Calculated properties

We ran SevenNet-l3i5 (machine-learned potential) on CuCdZnO3 in P3m1 and found that its bulk modulus K is 113 GPa. When tetragonal Li2PdH4 in I4/mmm is calculated with r²SCAN, the bulk modulus K is 32 GPa. When γ-TiAl in P4/mmm is calculated with r²SCAN, the bulk modulus K is 122 GPa. In the lab, TiAl (γ, P4/mmm) shows a bulk modulus of 110 GPa (298 K). When monoclinic TiNbGe2Si2 in C2 is calculated with SevenNet-l3i5 (machine-learned potential), the bulk modulus K is 138 GPa. We ran rev-vdW-DF2 on rhombohedral selenium in R-3 and found that its bulk modulus K is 16 GPa. Measurements on Se (hexagonal, P3121) find a bulk modulus of 9.1 GPa (298 K). We ran PBEsol on cubic Mg4ZrSnO8 in F-43m and found that its bulk modulus K is 151 GPa. We ran r²SCAN on cubic perovskite cesium tin trichloride and found that its bulk modulus K is 26 GPa. We ran PET-OMat-S (machine-learned potential) on orthorhombic ZnNiCd2F8 in Immm and found that its bulk modulus K is 89 GPa. We ran PBE+D3 on tetragonal Cu2ZnGeTe4 in I-42m and found that its bulk modulus K is 62 GPa. When tetragonal MoOSe in P4/nmm is calculated with PBE, the bulk modulus K is 38 GPa. We ran MACE-MPA-0 (machine-learned potential) on hexagonal diamond tin and found that its bulk modulus K is 39 GPa. As measured, Sn (β, I41/amd) has a bulk modulus of 58.2 GPa (293 K). When tetragonal Ga4Al3As6Bi in I-4m2 is calculated with MACE-MPA-0 (machine-learned potential), the bulk modulus K is 62 GPa. When fcc ruthenium is calculated with RPBE, the bulk modulus K is 289 GPa. Experimentally, Ru (hcp, P63/mmc) has a bulk modulus of 320.8 GPa. We ran MACE-MPA-0 (machine-learned potential) on tetragonal Ba3HfSn2O9 in P4/mmm and found that its bulk modulus K is 141 GPa. When cubic GeSi in Fm-3m is calculated with LDA, the bulk modulus K is 94 GPa. We ran rigid-ion Morse (force field) on monoclinic Ba4TiSnO8 in C2/m and found that its bulk modulus K is 101 GPa. When monoclinic HfZr2Se6 in C2/m is calculated with SevenNet-l3i5+D3(BJ) (machine-learned potential), the bulk modulus K is 38 GPa. When rock-salt tantalum carbide in Fm-3m is calculated with PBEsol, the bulk modulus K is 345 GPa. When it is measured, the bulk modulus is 344 GPa (room-temperature experiment of Brown et al. 1966). When HfTiNbN3 in I4mm is calculated with PET-OMat-S (machine-learned potential), the bulk modulus K is 259 GPa. We ran SevenNet-0+D3(BJ) (machine-learned potential) on rhombohedral SnSi6C7 in R3m and found that its bulk modulus K is 194 GPa. When hexagonal Al2SeS in P63mc is calculated with PBE+D3(BJ), the bulk modulus K is 33 GPa. We ran PBE on cubic Li6CdCl8 in Fm-3m and found that its bulk modulus K is 28 GPa. We ran PET-MAD-S 1.6 (machine-learned potential) on rhombohedral Al4NP3 in R3m and found that its bulk modulus K is 97 GPa. We ran SevenNet-l3i5 (machine-learned potential) on rhombohedral ZrTaCSi in R3m and found that its bulk modulus K is 173 GPa.